Simulation summary

Within DFT (r2SCAN), Cd3Be2STe4 (space group Imm2, #44) (at a pressure of 4 GPa) is found to have a cell volume per atom of 25.6 A^3/atom.
Within DFT (r2SCAN), Ru5V2W (space group Fmm2, #42) is found to have a cell volume per atom of 13.8 A^3/atom.
Al2InP2As (space group I-4m2, #119) was studied in DFT-PBEsol, where its cell volume per atom equals 22.8 A^3/atom.
C7Ge4Si (space group P3m1, #156) was studied in DFT (r2SCAN), where its cell volume per atom equals 11.3 A^3/atom.
LuLaS2 (space group R-3m, #166) was studied in r2SCAN+rVV10, where its cell volume per atom equals 22.0 A^3/atom.
Within DFT-PBEsol, B4PAsSb2 (space group I-42m, #121) ((001) plane strained biaxially by +3%) is found to have a cell volume per atom of 15.7 A^3/atom.
YScO3 (space group Pnma) was studied in DFT-PBEsol, where its cell volume per atom equals 12.1 A^3/atom.
TaBaN2 (space group R-3m, #166) was studied in PET-OMat-S (machine-learned potential), where its cell volume per atom equals 14.8 A^3/atom.
ordered In0.5Ga0.5SbSeTe2 (space group Pm, #6) was studied in r2SCAN+D3(BJ), where its cell volume per atom equals 29.0 A^3/atom.
ordered Ta1.5Nb0.5MoC3 (space group P3m1, #156) was studied in DFT-PBEsol, where its cell volume per atom equals 10.7 A^3/atom.
Within DFT (r2SCAN), Pt3Mg (space group Cmmm) is found to have a cell volume per atom of 15.3 A^3/atom. In the lab, Pt3Mg (P4/mmm) shows a volume of 14.00 Å³/atom (diffraction).
Within OFR2, Pt3PdNi2Sb6 (space group R-3, #148) is found to have a cell volume per atom of 19.3 A^3/atom.
Within DFT (r2SCAN), InCuNiHf (space group F-43m, #216) ((001) plane strained biaxially by -3%) is found to have a cell volume per atom of 15.2 A^3/atom.
Zr3TaC (space group Pm-3m) was studied in OFR2, where its cell volume per atom equals 18.6 A^3/atom.
Within AM05, ordered Ba0.5Ca0.5HOAt (space group Cm, #8) is found to have a cell volume per atom of 25.3 A^3/atom.
Within r2SCAN+rVV10+SOC, Ga3N2As (space group P3m1, #156) ((10-10) plane strained biaxially by +1%) is found to have a cell volume per atom of 14.7 A^3/atom.
ordered In0.5Al0.25Ga0.25S (space group C2, #5) was studied in AM05 (remark: doubtful: it relaxed to a cell whose proportions differ from the given one's by over 8%), where its cell volume per atom equals 28.9 A^3/atom.
InAl2NAs2 (space group Imm2) was studied in DFT (r2SCAN), where its cell volume per atom equals 19.7 A^3/atom.
Within DFT-PBEsol, CuZn2Al (space group I-4m2) is found to have a cell volume per atom of 13.6 A^3/atom.
Within DFT (r2SCAN), RbLiZrF6 (space group P312) is found to have a cell volume per atom of 17.2 A^3/atom.
Within rev-vdW-DF2, Mg2Zr2Al (space group I4/mmm) is found to have a cell volume per atom of 20.9 A^3/atom.
Within DFT-PBEsol, Ca2Cu2SbAs (space group Imma) is found to have a cell volume per atom of 20.6 A^3/atom.
AlPt (space group P3m1, #156) was studied in DFT (r2SCAN), where its cell volume per atom equals 15.2 A^3/atom.
Within r2SCAN-L, Ti5Mg (space group P-6m2, #187) is found to have a cell volume per atom of 17.9 A^3/atom.